{"compound": "C4H7I2NS2", "space_group": "Cc", "method": "HSE06", "energy of formation [eV/atom]": -0.14}
{"compound": "Al2 C5 Mo2 W1", "space_group": "R3m", "method": "PET-OMAD-S (machine-learned potential)", "energy of formation [eV/atom]": 0.18}
{"compound": "PbMo6C3Ge4", "space_group": "R3m", "method": "r²SCAN", "energy of formation [eV/atom]": 0.64}
{"compound": "As2 Se5 Sn2", "space_group": "P-3m1", "system": "P-3m1 ordering, 14% unlike pairs", "method": "r²SCAN+rVV10", "energy of formation [eV/atom]": -0.22}
{"compound": "Mn3 Ti3 V2", "space_group": "Immm", "method": "r²SCAN", "energy of formation [eV/atom]": -0.10}
{"compound": "K2PbHfSe4", "space_group": "P2/m", "method": "HSE06", "energy of formation [eV/atom]": -1.27}
{"compound": "Sc4PtInAlGa", "space_group": "R3m", "method": "MACE-MPA-0 (machine-learned potential)", "energy of formation [eV/atom]": -0.67}
{"compound": "Co4Pt3", "space_group": "I4/mmm", "method": "LDA", "remark": "doubtful: it includes the strain energy of another functional's geometry", "energy of formation [eV/atom]": 0.01}
{"compound": "Nb1 O6 V1 Zn1", "space_group": "Cm", "method": "r²SCAN", "energy of formation [eV/atom]": -2.49}
{"compound": "Al1 Ga1 Pt2 Sr1", "space_group": "I-4m2", "method": "r²SCAN", "energy of formation [eV/atom]": -0.98}
{"compound": "Cr2TiTa2C5", "space_group": "R3m", "method": "rMS-RPBEl", "remark": "doubtful", "energy of formation [eV/atom]": -0.37}
{"compound": "Hg3 Se5 Te1 Zn3", "space_group": "C2/m", "method": "MACE-MPA-0 (machine-learned potential)", "energy of formation [eV/atom]": -0.19}
{"compound": "Cu1 Ir3 Ni2", "space_group": "P4mm", "method": "BEEF-vdW", "energy of formation [eV/atom]": 0.10}
{"compound": "Au3 Pd1 Sb6", "space_group": "P3m1", "method": "MACE-MPA-0 (machine-learned potential)", "energy of formation [eV/atom]": -0.08}
{"compound": "Al1 O6 Pb2 Ta1", "space_group": "Fm-3m", "method": "WC", "energy of formation [eV/atom]": -2.26}
{"compound": "Cu1 Ga2 Ta1", "space_group": "P4/mmm", "method": "AM05", "energy of formation [eV/atom]": -0.22}
{"compound": "Mg1 Sn2 Te4 Zn1", "space_group": "P2/m", "method": "HSE06", "energy of formation [eV/atom]": -0.42}
{"compound": "yuanjiangite (AuSn)", "method": "r²SCAN-L", "energy of formation [eV/atom]": -0.10, "experiment": "formation enthalpy = -30.5 kJ/mol (at 273 K, by metal solution calorimetry)"}
{"compound": "Ge7 Hf1 N8 O4", "space_group": "Imm2", "method": "MACE-MPA-0 (machine-learned potential)", "energy of formation [eV/atom]": -0.69}
{"compound": "Cd2 Hg1 Se2 Te1", "space_group": "P3m1", "method": "MACE-MPA-0 (machine-learned potential)", "energy of formation [eV/atom]": -0.46}
{"compound": "C5 Mo1 Si2 Ti2", "space_group": "P3m1", "system": "P3m1 ordering, 12% unlike pairs", "method": "PBEsol", "energy of formation [eV/atom]": 0.06}
{"compound": "Au4 Ge1", "space_group": "P4/nbm", "method": "PET-OMAD-S (machine-learned potential)", "energy of formation [eV/atom]": 0.08}
{"compound": "Al2 As3 N1 Sb2", "space_group": "P-4m2", "method": "r²SCAN", "energy of formation [eV/atom]": 0.07}
{"compound": "Ge4 Hf3", "space_group": "Cmcm", "method": "MACE-MPA-0 (machine-learned potential)", "energy of formation [eV/atom]": -0.53}
{"compound": "Ag4 La5 Sn1", "space_group": "P4/mmm", "method": "AM05", "remark": "doubtful: it includes the strain energy of another functional's geometry", "energy of formation [eV/atom]": -0.25}
{"compound": "orthorhombic URe2", "method": "PBEsol", "energy of formation [eV/atom]": 0.06}
{"compound": "Al4 Lu1 Pd5", "space_group": "P4/mmm", "method": "PET-OMat-S (machine-learned potential)", "energy of formation [eV/atom]": -0.86}
{"compound": "Ca1 H4 Ti1", "space_group": "R-3m", "method": "RPA@r²SCAN", "remark": "doubtful: it includes the strain energy of another functional's geometry", "energy of formation [eV/atom]": -0.42}
{"compound": "H6 Na2 Ni1 Pd1", "space_group": "P-3m1", "method": "PBEsol", "energy of formation [eV/atom]": -0.22}
{"compound": "Au1 Ga1 Se2", "space_group": "P-4m2", "method": "RPA@r²SCAN", "energy of formation [eV/atom]": -0.33}
{"compound": "Cu2 Hg1 Pb1 S2 Te2", "space_group": "Fmm2", "method": "PET-OMAD-S (machine-learned potential)", "energy of formation [eV/atom]": -0.12}
{"compound": "C2 Mo1 Ti2", "space_group": "P-6m2", "method": "rSCAN", "remark": "doubtful: it includes the strain energy of another functional's geometry", "energy of formation [eV/atom]": -0.62}